When the (010) surface of NiSb2 in Pnnm (15.9 Å film) is calculated with r2SCAN (remark: doubtful: it includes the strain energy of another functional's geometry), the surface energy per unit area is 0.84 J/m^2.
When a sheet of Sn$_{3}$GeS$_{4}$Se$_{4}$ in P3m1, no. 156 (1 layer thick) is calculated with GLLB-SC, the m$_{e}$* is 0.40 mₑ.
We ran PBE on Ga substituting for Ge (site 2 of 2) in SnGeC2 in P3m1 (1 in 8) and found that its unit-cell edge length a is 3.430 angstrom, its lattice parameter c is 11.27 angstrom, its mean distance between the dopant and its 4 nearest neighbours is 2.102 angstrom and its relative change in volume per atom is 0.247 %.
When the Al$_{2}$AsBi (11-20) surface in R3m, no. 160 (6.4-Å-thick slab) is calculated with r2SCAN (remark: doubtful: it includes the strain energy of another functional's geometry), the surface energy per unit area is 0.57 J/m^2.
When Si substituting for Sb (site 2 of 4) in Ga3Al3As2Sb4 in P1 (1 in 8) is calculated with LDA (remark: doubtful: it includes the strain energy of another functional's geometry), the substitution energy E$_{sub}$ is 0.70 eV.
We ran rev-vdW-DF2 on GaIn$_{2}$B$_{3}$N$_{6}$ in P-6, no. 174 and found that its V/N is 13.3 Å³/atom.
We ran SevenNet-0 (machine-learned potential) on BaSrCu4O4 in I-4m2 and found that its ΔH$_{f}$ is -1.38 eV atom⁻¹.
When a (101) film of LiMgN (lithium magnesium nitride) (t ≈ 12 Å, outermost Li atoms replaced with Cu) is calculated with PBEsol, the electron affinity χ is 2.32 eV.
When a neutral tantalum antisite on the molybdenum site (TaMo) in tantalum molybdenum nitride TaMoN$_{2}$ in P-3m1, no. 164 (36-atom cell, chemical potentials of the pure elements) is calculated with LDA, the energy of formation is -1.22 eV.
When the (10-11) surface plane of platinum telluride PtTe in R-3m, no. 166 (13.5-Å-thick slab) is calculated with PBEsol, the average DOS within approximately ±0.2 eV of the Fermi level is 0.545 states/eV per atom.
When the (110) surface plane of Lu$_{2}$Si$_{2}$O$_{7}$ (lutetium disilicate) in C2/m, no. 12 (16.0-Å-thick slab) is calculated with PBE, the surface energy per unit area is 0.94 J/m^2.
When a neutral N interstitial in NaAg2 in Fd-3m (24-atom cell, Na-rich) is calculated with LDA (remark: doubtful: it includes the strain energy of another functional's geometry), the energy of formation is 2.16 eV.
We ran PBEsol on phosphorus on the boron site (PB) in Ni$_{2}$B (dinickel boride) in I4/mcm, no. 140 (sublattice concentration 1/8) and found that its substitution energy E$_{sub}$ is -0.15 eV.
We ran PBEsol on the (11-20) surface plane of TaAs (tantalum monoarsenide) in P-6m2, no. 187 (10.1-Å-thick slab) and found that its computed band gap is 0.00 eV.
We ran PBEsol on the zinc-blende magnesium selenide (110) surface (8.4-Å-thick slab) and found that its surface energy per unit area is 0.50 J/m^2.
When the Al-In compound Al$_{3}$In in Pm-3m, no. 221 is calculated with SevenNet-0 (machine-learned potential), the V/N is 19.4 Å³/atom.
We ran PBE+D3(BJ) on the (100) surface plane of gallium aluminum antimonide GaAl$_{4}$Sb$_{5}$ in Imm2, no. 44 (4.3-Å-thick slab) and found that its electron affinity χ is 3.45 eV.
We ran PBE on a neutral silicon-site vacancy (VSi) in 3C-carborundum (54-atom cell, C-rich growth conditions) (remark: doubtful: it includes the strain energy of another functional's geometry) and found that its energy of formation is 7.02 eV.
We ran HSE06@PBE on a sheet of Al$_{2}$SeS in P-3m1, no. 164 (N = 2 layers) and found that its computed band gap is 2.40 eV.
We ran PET-OMat-S (machine-learned potential) on the In$_{5}$P$_{2}$AsSb$_{2}$ (010) surface in Cm, no. 8 (6.5-Å-thick slab) and found that its surface energy per unit area is 0.44 J/m^2.
When the (100) surface of Sc4YN5 in C2/m (14.1 Å film) is calculated with r2SCAN, the ionization energy is 3.89 eV.
When the (10-10) surface plane of InN (indium mononitride) (15.5-Å-thick slab) is calculated with PBE+D3, the electron affinity χ is 4.99 eV. Measurements on InN (P63mc) find an electron affinity of 5.8 eV (approximate).
When a neutral P vacancy in MgCdPI in P3m1 (under -1% of biaxial strain in the (0001) plane (on the ordered crystal's own axes), 36-atom cell) is calculated with PBE, the average outward displacement of the defect's nearest neighbors is -0.244 angstrom and the maximum change in position of a host atom is 0.878 angstrom.
When cubic BaCl2 in Fm-3m is calculated with PBEsol+D3(BJ), the V/N is 30.8 Å³/atom. Experimentally, it has a volume of 32.95 Å³/atom (diffraction).
When the Ga$_{2}$BAs$_{3}$ (11-20) surface in P3m1, no. 156 (5.8-Å-thick slab) is calculated with PBE+D3(BJ), the electron affinity χ is 4.92 eV.
When the (100) surface plane of strontium copper antimonide SrCu$_{2}$Sb$_{2}$ in P4/nmm, no. 129 (11.5-Å-thick slab) is calculated with PBE+D3(BJ), the average DOS within approximately ±0.2 eV of the Fermi level is 0.314 states/eV per atom.
We ran PET-OMat-S (machine-learned potential) on bismuth on the tungsten site (Bi$_{W}$) (site 2 of 2) in tungsten molybdenum vanadium sulfide W$_{2}$MoVS$_{8}$ in Pmm2, no. 25 (sublattice concentration 1/4) (remark: doubtful: it includes the strain energy of another functional's geometry) and found that its substitution energy E$_{sub}$ is 5.48 eV.
When a neutral P vacancy in In2GaPAs2 in P3m1 (24-atom cell, from the pure elements) is calculated with PBEsol, the energy of formation is 2.25 eV.
We ran PBEsol on the Na-Mg-La-Bi compound NaMg$_{4}$LaBi$_{4}$ in P2/m, no. 10 and found that its ΔH$_{f}$ is -0.48 eV atom⁻¹.
When a sheet of WMo2S6 in Cm (3 layers) is calculated with PBE+D3(BJ), the computed smallest valence-to-conduction band gap at the same k-point is 1.004 eV.
We ran PBE on a neutral aluminum antisite on the vanadium site (Al$_{V}$) in Zr-V-Al compound ZrVAl$_{6}$ in P4/mmm, no. 123 (32-atom cell, chemical potentials of the pure elements) (remark: doubtful: it includes the strain energy of another functional's geometry) and found that its energy of formation is 0.88 eV.
We ran PBEsol on the (10-10) surface of AcN in P63mc (11.0 Å film) and found that its surface energy per unit area is 0.76 J/m^2.